DFT results

FeB-type BTi, -1.2% biaxial strain in the (010) plane by rVV10 => volume 10.5 Å³/atom; vs measured: unstrained BTi (Pnma): volume = 10.67 Å³/atom (diffraction)
Pt5AgP (P4/mmm) by DFT (r2SCAN) => formation energy -0.22 eV/atom
Mn8N (Fm-3m) by DFT-PBEsol (remark: doubtful) => lattice constant a 7.134 Å, density 8.296 g/cm³, mean distance to the nearest neighbour 2.012 Å
Au5Zn (P-62m) by PET-OMat-S (machine-learned potential) => volume 17.5 Å³/atom